First-principles data

1. Bi2Co2ScTa in Pmn21, Lu dopant on a Sc site (LuSc), sublattice concentration 1/4: r2SCAN meta-GGA lattice constant a 4.325 Å, lattice constant b 8.658 Å, lattice constant c 6.124 Å, mean distance from the doped site to its 10 nearest neighbours 2.947 Å, change in volume per atom 0.911 %
2. rhombohedral GaLaO3, Mo dopant on a Ga site (MoGa), sublattice concentration 1/8: r2SCAN meta-GGA lattice constant a 5.566 Å, lattice constant c 13.39 Å, mean distance from the doped site to its 6 nearest neighbours 2.078 Å, change in volume per atom 1.592 %
3. Ge4SiSn3 in Pmm2, In dopant on a Sn site (InSn) (next to 2 Ge and 2 Sn), sublattice concentration 1/12: GGA-PBEsol lattice constant a 4.119 Å, lattice constant b 4.253 Å, lattice constant c 12.15 Å, mean distance from the doped site to its 4 nearest neighbours 2.679 Å, change in volume per atom -0.294 %
4. Ca2O7Ta2 in C2/m, vanadium dopant on a Ta site, sublattice concentration 1/6: HSE06 hybrid DFT lattice constant a 6.747 Å, lattice constant b 9.684 Å, lattice constant c 5.447 Å, mean distance from the doped site to its 4 nearest neighbours 1.711 Å, change in volume per atom -1.388 %
5. CdHgTe2 in P21/c: rVV10 lattice constant a 6.314 Å, lattice constant b 6.535 Å, lattice constant c 14.67 Å
6. F2Ge in P212121, Sn dopant on a Ge site (SnGe), 25% Sn-doped: r2SCAN+rVV10 lattice constant a 4.785 Å, lattice constant b 4.971 Å
7. HfNi2Ti in P21/m: r2SCAN meta-GGA lattice constant a 5.152 Å, lattice constant b 4.003 Å, lattice constant c 6.184 Å, density 9.674 g/cm³, mean distance to the nearest neighbour 2.532 Å, β of the conventional cell 112.3 °
8. S2Si in P21/c: r2SCAN+D3(BJ) lattice constant a 6.194 Å, lattice constant b 7.798 Å, lattice constant c 5.841 Å, density 2.237 g/cm³, mean distance to the nearest neighbour 2.128 Å, β of the conventional cell 104.0 ° [measured: S2Si (Ibam): density 2020 kg/m³ (298 K)]
9. FeGa3Sr2 in P63/mmc, Al dopant on a Fe site (AlFe), sublattice concentration 1/6: GGA-PBEsol (remark: not the ground state) lattice constant a 5.880 Å, lattice constant c 8.511 Å, mean distance from the doped site to its 6 nearest neighbours 2.744 Å, change in volume per atom 0.814 %
10. Ag2SiSrTe4 in I222, In dopant on a Si site (InSi), sublattice concentration 1/4: r2SCAN meta-GGA lattice constant a 7.555 Å, lattice constant b 7.754 Å, lattice constant c 8.528 Å, mean distance from the doped site to its 4 nearest neighbours 2.759 Å, change in volume per atom 0.684 %
11. Fe2SSe in P4mm: r2SCAN+D3(BJ) lattice constant a 3.603 Å, lattice constant c 5.198 Å, density 5.483 g/cm³, mean distance to the nearest neighbour 2.172 Å, mean distance from Se to its 4 nearest neighbours 2.285 Å
12. As2MnY6 in P31m, P dopant on an As site (PAs), sublattice concentration 1/6: GGA-PBEsol lattice constant a 7.770 Å, lattice constant c 4.101 Å, mean distance from the doped site to its 9 nearest neighbours 3.048 Å, change in volume per atom -0.716 %
13. ZrPdSi in Pnma, Ga substituting for Si, 1 in 8: r2SCAN meta-GGA lattice constant a 6.642 Å, lattice constant b 3.908 Å, lattice constant c 7.638 Å, mean distance from the doped site to its 9 nearest neighbours 2.709 Å, change in volume per atom 0.683 %
14. PbTe3 in P4/nmm, Cl dopant on a Te site (ClTe) (next to 6 Te), sublattice concentration 1/24: r2SCAN meta-GGA lattice constant a 4.554 Å, lattice constant c 12.90 Å, mean distance from the doped site to its 6 nearest neighbours 3.338 Å, change in volume per atom -0.780 %
15. A15 SnV3: r2SCAN meta-GGA lattice constant a 4.935 Å [measured: a = 4.97 Å (diffraction)]
16. Sc2InSe in R-3m: r2SCAN meta-GGA lattice constant a 3.688 Å, lattice constant c 22.82 Å, density 5.258 g/cm³, mean distance to the nearest neighbour 2.776 Å, shortest distance between two atoms 2.691 Å